Simulation summary

cubic Ca4 O19 Ta6 (#197)
functional: r2SCAN
remark: signs depend on the cell's orientation
Pockels coefficient (r41): 2.55 pm/V

VB2O4 (C2/c)
functional: r²SCAN+U
energy of formation: -2.5 eV/atom

tetragonal Bi2 Eu1 I1 O4 (#123)
functional: r2SCAN
energy above hull: 0.0 meV/atom
cohesive energy: 4.30 eV/atom
density: 8.37 g/cm³
formation energy with spin-orbit coupling: -1.777 eV/atom

tetragonal garnet calcium metagermanate
functional: r2SCAN
electron Frohlich coupling: 1.81
electron polaron binding: 128 meV
electron polaron mass: 0.59 m_e
hole Frohlich coupling: 6.96
mean longitudinal polar phonon: 69 meV

hexagonal Ba3 Ni1 O9 Ru2 (#194)
functional: r²SCAN+U and PBEsol+U
strongest infrared line: 630 cm-1
strongest infrared line's intensity: 3808 km/mol
total infrared intensity: 12956 km/mol
highest polar longitudinal frequency: 708 cm-1

rhombohedral O12 P3 Sb1 Ti1 (#161)
functional: r2SCAN
powder d: 1.88 pm/V
largest d with pump and harmonic polarised alike: 2.78 pm/V
Miller ratio: 0.205 pm/V

orthorhombic La1 Rh1 S3 (#62)
functional: r2SCAN
remark: without LO-TO splitting
top optical phonon: 343 cm-1

monoclinic Ag1 O5 P1 Sn1 (#15), at 600 K
functional: r2SCAN
frequency below which heat is carried (50%): 93 cm-1
frequency below which heat is carried (90%): 476 cm-1

monoclinic ordered AuInSe1.5S0.5 (#5)
functional: r²SCAN and r²SCAN+rVV10
highest polar longitudinal frequency: 343 cm-1

hexagonal BaO (baria) (#194), at 300 K
functional: r2SCAN
cubic forces at classical thermal displacements percent of harmonic: 18
four phonon percent of heat carrying phonons scattering: 14
tunnelling percent of conductivity: 24

orthorhombic ordered Sr0.75Ca0.25O (#65), at 300 K
functional: r2SCAN
lattice thermal conductivity: 6.9 W/(m K)
isotopically pure lattice thermal conductivity: 6.9 W/(m K)
lattice thermal conductivity in 100 nm grains: 4.1 W/(m K)
lattice thermal diffusivity: 3.1 mm²/s
isochoric heat capacity: 2.25 MJ/(m³ K)
heat capacity weighted anharmonic linewidth percent of frequency: 3.1

BaZrO3 (I4/mcm)
functional: r2SCAN
volume: 15 Å³/atom
observed: BaZrO3 (Pm-3m): volume = 14.73 Å³/atom (diffraction)